DFT results

LDA run on MnCoSn (P63/mmc) finished: formation enthalpy = 0.12 eV atom⁻¹
SevenNet-l3i5 (machine-learned potential) run on dhcp aluminum, started as P63/mmc finished: volume per atom = 16.5 A^3/atom; vs lab value: Al (Fm-3m): volume = 16.60 Å³/atom (diffraction)
PBEsol run on Fe2CoPtNi8 (Amm2), -1.2% uniaxial strain along [001] finished: volume per atom = 10.9 A^3/atom
PBE run on PbGeO2 (Cmc21) finished: volume per atom = 17.5 A^3/atom
PBEsol run on CoHg3O4 (Cm) finished: theoretical band-gap energy = 0.00 eV
PET-OMAD-S (machine-learned potential) run on WZrGe2Si2 (Amm2) finished: formation enthalpy = -0.30 eV atom⁻¹
PET-OMAD-S (machine-learned potential) run on LiVO2 (R-3m), -2% uniaxial strain along [0001] finished: softest optical mode frequency at q = 0 (negative if unstable) = 302.7 cm^-1
SevenNet-0 (machine-learned potential) run on Pt2BeAg (Fm-3m) (remark: without LO-TO splitting) finished: highest optical phonon frequency at Γ = 221 cm^-1
r2SCAN run on ZrSiC2 (R3m), +1.5% uniaxial strain along [0001] finished: E_strained − E_unstrained = 2.996 meV atom⁻¹, σ (uniaxial, tension positive) = 4.779 GPa
PET-OMAD-S (machine-learned potential) run on Ga3B2As4Sb (R3m), +1% biaxial strain in the (0001) plane finished: volume per atom = 20.1 A^3/atom
HSE06@PBE run on bismuth antimonate (P21/c), -3% biaxial strain in the (001) plane finished: theoretical minimum direct band gap = 2.785 eV
PBEsol run on ZrNiH2 (Cmmm) finished: volume per atom = 8.6 A^3/atom
HSE06@PBE run on SnGeSe2 (Pmc21), +1.5% biaxial strain in the (001) plane finished: theoretical band-gap energy = 1.12 eV
PBE run on LaCoAl4 (Pmma) finished: electronic DOS in a window of about ±0.4 eV centered on the Fermi energy = 0.309 states/eV per atom
PBE run on Hf3ZrO8 (I-42m), -2.4% biaxial strain in the (100) plane finished: mean in-plane stress σ_∥ (positive = tensile) = -10.87 GPa
PBE+D3(BJ) run on GeOS (P4/nmm) finished: crystal density = 4.941 g/cm3, mean NN distance = 2.264 angstrom, lattice constant a = 3.346 angstrom, c-axis lattice parameter = 7.247 angstrom, average distance from the Ge site to its 4 nearest neighbors = 2.026 angstrom
PBE+U run on RbMnTlF6 (Imma) finished: max. atomic spin moment m_s = 4.630 μ_B
GFN1-xTB (tight binding) run on WMo3S8 (P-6m2), -1% biaxial strain in the (0001) plane (remark: doubtful: it relaxed to a cell whose proportions differ from the given one's by over 8%) finished: electron effective mass m* = 1.00 m0
PBEsol run on BaZrPI (R3m), -2.4% biaxial strain in the (10-10) plane, other dimensions held finished: electronic DOS in a window of about ±0.2 eV centered on the Fermi energy = 0.369 states/eV per atom, E_strained − E_unstrained = 12.31 meV atom⁻¹, mean in-plane stress σ_∥ (positive = tensile) = -3.073 GPa
PBE run on PbCaFeNbO6 (F-43m) (remark: not the ground state) finished: formation enthalpy = -2.04 eV atom⁻¹
PBEsol+D3(BJ) run on tin monophosphide (I4mm), -3% biaxial strain in the (001) plane, other dimensions held finished: electronic DOS in a window of about ±0.2 eV centered on the Fermi energy = 0.230 states/eV per atom, average Fermi velocity = 14.18 10⁵ m/s
r2SCAN+rVV10 run on GaBAsP (R3m), +1.5% uniaxial strain along [1-100], other dimensions held finished: theoretical minimum direct band gap = 1.302 eV
PBE run on Al3N2P (P3m1) finished: formation enthalpy = -0.84 eV atom⁻¹
PBEsol run on YLuTa2O8 (P2) finished: hole eff. mass (directional harmonic avg.) = 1.891 m0
PBEsol run on MoP (P63/mmc), +1.5% biaxial strain in the (10-10) plane finished: volume per atom = 14.4 A^3/atom; vs lab value: unstrained MoP (P-6m2): volume = 14.35 Å³/atom (diffraction)
PET-OMat-S (machine-learned potential) run on Hf2N2S (P63/mmc), -3% biaxial strain in the (0001) plane finished: volume per atom = 13.7 A^3/atom
MS2 run on SnSi3 (P-4m2), +1.8% shear strain between [100] and [001] finished: E_strained − E_unstrained = 1.488 meV atom⁻¹, τ_shear = 1.134 GPa
PBE run on L12 Ag3In, -0.8% biaxial strain in the (111) plane (remark: without LO-TO splitting) finished: highest optical phonon frequency at Γ = 143 cm^-1
LDA run on GeSiO4 (C2) (remark: doubtful) finished: theoretical band-gap energy = 4.22 eV
MACE-MPA-0 (machine-learned potential) run on Zn5S3SeTe (R3m) finished: softest optical mode frequency at q = 0 (negative if unstable) = 32.62 cm^-1
WC run on Mg2InSbO2 (I4/mmm), at 4 GPa finished: theoretical band-gap energy = 0.00 eV
RPBE run on ZrV3Si4 (Pm), on the lattice of ZrTi3Si4 finished: electronic DOS in a window of about ±0.2 eV centered on the Fermi energy = 0.901 states/eV per atom